Formula & Space group & Case & Method & Remark & Formation energy [eV per atom] & lab value \\
\hline
CsY(SeO4)2 & P-3m1 & - & DFT (r2SCAN) & - & -1.70 & - \\
Hf$_{0.5}$Zr$_{0.5}$S$_{3}$ & P2$_{1}$/m, #11 & randomly substituted solid solution & r2SCAN+rVV10 & - & -1.42 & - \\
Zn$_{0.938}$Pt$_{0.062}$O & P6$_{3}$mc, #186 & randomly substituted solid solution & DFT (r2SCAN) & The cell didn't keep the structure that is given, since its atoms moved up to 1.2 Å from their sites, so its values are those of a distorted form & -1.50 & - \\
Rh$_{2}$WO$_{6}$ & P4$_{2}$/mnm, #136 & - & DFT (r2SCAN) & - & -1.53 & - \\
Hf$_{0.625}$Nb$_{0.375}$O$_{2}$ & P2$_{1}$/c, #14 & randomly substituted solid solution & DFT (r2SCAN) & - & -3.38 & - \\
ScPSe$_{3}$ & R$\bar{3}$, #148 & - & r2SCAN+rVV10 & - & -0.92 & - \\
BiAuCl$_{4}$ & C2/c, #15 & - & r2SCAN+rVV10 & - & -0.85 & - \\
GeSnS (10.7% Ge) & Pnma, #62 & randomly substituted solid solution & r2SCAN+rVV10 & - & -0.49 & - \\
K$_{2}$AgSbCl$_{8}$ & P$\bar{1}$, #2 & - & r2SCAN+rVV10 & - & -1.35 & - \\
Mn$_{0.75}$Ga$_{0.25}$Pd$_{2}$ & Pnma, #62 & randomly substituted solid solution & DFT (r2SCAN) & - & -0.49 & - \\
GeTa$_{2}$O$_{6}$ & Cc, #9 & - & DFT (r2SCAN) & - & -2.69 & - \\
LaRhSi & P2$_{1}$3, #198 & - & DFT (r2SCAN) & - & -1.05 & - \\
Au$_{3}$F$_{8}$ & P2$_{1}$/c, #14 & - & r2SCAN+rVV10 & - & -1.14 & - \\
AgIn$_{0.125}$Ga$_{0.875}$Se$_{2}$ & I$\bar{4}$2d, #122 & randomly substituted solid solution & r2SCAN+rVV10 & - & -0.51 & - \\
Ta$_{2}$O$_{4.833}$Se$_{0.167}$ & C2/c, #15 & randomly substituted solid solution & DFT (r2SCAN) & - & -2.95 & - \\
B2 ScRu & Pm-3m & - & DFT (r2SCAN) & - & -0.56 & formation enthalpy = -89 kJ/mol (powder, direct synthesis calorimetry) \\
Mo$_{0.256}$W$_{0.744}$S$_{2}$ & R3m, #160 & randomly substituted solid solution & r2SCAN+rVV10 & - & -0.94 & - \\
Al$_{2}$Se$_{3}$ & P3m1, #156 & - & r2SCAN+rVV10 & - & -0.97 & Al2Se3 (phase not stated): formation enthalpy = -540 kJ/mol (298 K) \\
B0.967Ru0.033As & F-43m & random alloy & DFT (r2SCAN) & - & -0.06 & - \\
Be$_{2}$SnGeAs$_{4}$ & I$\bar{4}$, #82 & - & DFT (r2SCAN) & - & -0.24 & - \\
Sr$_{4}$Cr$_{3}$O$_{10}$ & I4/mmm, #139 & - & r2SCAN+U & - & -2.70 & - \\
Al$_{0.25}$Ti$_{0.75}$B$_{2}$ & P6/mmm, #191 & randomly substituted solid solution & DFT (r2SCAN) & - & -0.82 & - \\
AgIn$_{3}$As$_{2}$Te$_{2}$ & P$\bar{4}$m2, #115 & - & r2SCAN+rVV10 & - & -0.33 & - \\
Pt(Se$_{0.1145}$S$_{0.8855}$)$_{2}$ & P$\bar{3}$m1, #164 & randomly substituted solid solution & r2SCAN+rVV10 & - & -0.44 & - \\
Cu2HgSiSe4 & Pmn21 & - & DFT (r2SCAN) & - & -0.35 & - \\
ZrTe$_{0.75}$Se$_{2.25}$ & P2$_{1}$/m, #11 & randomly substituted solid solution & r2SCAN+rVV10 & - & -1.12 & - \\
TaIrTe4 & Pmn21 & - & r2SCAN+rVV10 & - & -0.42 & - \\
NiSc$_{7}$Br$_{12}$ & R$\bar{3}$, #148 & - & r2SCAN+rVV10 & - & -1.70 & - \\
3R-NbS$_{2}$ & R3m, #160 & - & r2SCAN+rVV10 & - & -1.22 & NbS2 (phase not stated): formation enthalpy = -356 kJ/mol (298.15 K) \\
SrLaRh & R$\bar{3}$m, #166 & - & r2SCAN+rVV10 & - & -0.39 & - \\
La$_{0.25}$Sr$_{0.75}$Rh$_{2}$Ge$_{2}$ & I4/mmm, #139 & randomly substituted solid solution & DFT (r2SCAN) & - & -0.88 & - \\
La$_{0.125}$Y$_{0.875}$VO$_{4}$ & I4$_{1}$/amd, #141 & randomly substituted solid solution & DFT (r2SCAN) & - & -3.29 & - \\